Calculated properties

[PET-OMAD-S (machine-learned potential)] Ti₃NbPt₂ (P4/mmm): maximum zone-centre phonon frequency ω_max of the modelled cell = 279.5 cm⁻¹
[GGA-PBEsol] HfNb₂MoO₆ (R3) (remark: doubtful: two programs disagree under PBEsol): net magnetic moment μ = 0.2 μ_B/atom
[vdW-DF-cx] strontium orthogermanate (Ama2): enthalpy of formation = -2.8 eV per atom
[EAM (force field)] TaNi₅ (P6̄2m): lowest q = 0 optical phonon frequency ν_opt (minus sign if imaginary) = 131.7 cm⁻¹
[r²SCAN] tin monotelluride (R3̄m), +1.5% biaxial strain parallel to (0001), zero out-of-plane strain: calculated band-gap energy = 0.0 eV; vs measured: SnTe (phase not stated): band gap = 0.3 eV (8e+20 carriers per cm³, 4.2 K, p-type, tunnelling)
[HSE] NaAlSnO₄ (I4̄): calculated direct band gap = 4.976 eV
[SevenNet-0 (machine-learned potential)] Li2Al (Cmcm), on the lattice of Li2Ga: lowest q = 0 optical phonon frequency ν_opt (minus sign if imaginary) = 97.31 cm⁻¹
[PBEsol+D3] In₂SeS (R3m): enthalpy of formation = -0.6 eV per atom
[PET-OMat-S (machine-learned potential)] hexagonal zinc telluride (P6₃mc): κl,avg (300 K) = 13.73 W/(m·K), κL perpendicular to c at 300 K = 13.64 W/(m·K), κL along the c axis at 300 K = 13.90 W/(m·K), κl,avg (300 K, no isotope scattering) = 14.16 W/(m·K); vs measured: ZnTe (F-43m): thermal conductivity = 18 W/(m K) (300 K), thermal conductivity = 0.18 W/(cm K) (300 K, lattice part)
[r²SCAN] B20 PtAl (P2₁3), under +1.5% shear between [110] and [001]: DOS within ~0.2 eV of EF = 0.192 states/eV per atom, strain energy Es = 0.841 meV per atom, shear stress σs = 1.229 GPa
[GW (G0W0@HSE06)] La2O3 (P-3m1), at 8 GPa: calculated band-gap energy = 5.7 eV; vs measured: La2O3 (P-3m1) at ambient pressure: band gap = 6.0 eV (approximate)
[r²SCAN] Na₂CsNbO₄ (I4̄2m), -3% biaxial strain parallel to (001), zero out-of-plane strain: strain energy Es = 12.99 meV per atom, mean in-plane stress (negative in compression) = -4.191 GPa
[HSE] Ti₃IrGa₅ (P6̄2m): atomic volume = 16 Å^3/atom
[GGA-PBEsol] Cs₃RbS₂ (P4̄m2): direction-averaged hole mass mh (harmonic mean) = 1.921 m₀, shear modulus (VRH average) = 6.55 GPa, VRH Young's modulus = 17.30 GPa, second-order elastic constant C11 = 24.42 GPa, second-order elastic constant C12 = 13.96 GPa
[GGA-PBEsol] Hf2GaBi3 (P-4m2): DOS within ~0.2 eV of EF = 0.455 states/eV per atom, shear modulus (VRH average) = 54.08 GPa, VRH Young's modulus = 134.7 GPa, second-order elastic constant C11 = 140.3 GPa, second-order elastic constant C12 = 66.25 GPa, second-order elastic constant C13 = 52.80 GPa
[DFT-LDA] Ti3In (Pmmn): DOS within ~0.2 eV of EF = 0.963 states/eV per atom